Calculated properties

face-centered cubic Pt by LDA -> near-Fermi-level density of states (DOS, window half-width ≈ 0.2 eV) 1.739 states/eV per atom, avg. Fermi velocity vF 4.402 10⁵ m/s, Drude ħω_p (rms average over x, y and z) 9.055 eV, ρ0λ averaged over transport directions 3.395 10⁻¹⁶ Ω m²; vs observed: plasma energy = 5.1 eV
AlRu₂Mo (Fm3̄m) by LDA -> V/N 14 Å^3/atom
B32 InNa by PET-OMat-S (machine-learned potential) -> Hill-averaged shear modulus GH 9.32 GPa, Hill-averaged Young's modulus 24.43 GPa, elastic constant C11 27.09 GPa, elastic constant C12 18.77 GPa, elastic constant C44 15.84 GPa, νH 0.311
Al₃Ni (P6̄m2) by EAM (force field) (remark: doubtful: it relaxed to a cell whose proportions differ from the given one's by over 8%) -> V/N 15 Å^3/atom
ordered AlP₀.₂₅Sb₀.₇₅ (R3m) by GGA-PBEsol -> K0 59 GPa
zinc-blende InP, (111) in-plane biaxial strain of +2% by GGA-PBEsol (remark: without LO-TO splitting) -> highest optical phonon frequency at Γ 289 cm^-1; vs observed: unstrained InP (zinc blende (B3), F-43m): highest zone-centre phonon = 306.9 cm⁻¹ (confocal micro-Raman)
rock-salt HfN (Fm3̄m), (001) in-plane biaxial strain of +3% by optB88-vdW -> product of resistivity and electron mean free path in the ab plane 7.149 10⁻¹⁶ Ω m², ρλ figure of merit for c-axis transport 6.575 10⁻¹⁶ Ω m², strain-induced change in total energy 37.97 meV atom⁻¹, average in-plane stress (tensile positive) 16.24 GPa
ordered CdS₀.₅Te₀.₅ (P4̄m2) by rev-vdW-DF2 -> V/N 30 Å^3/atom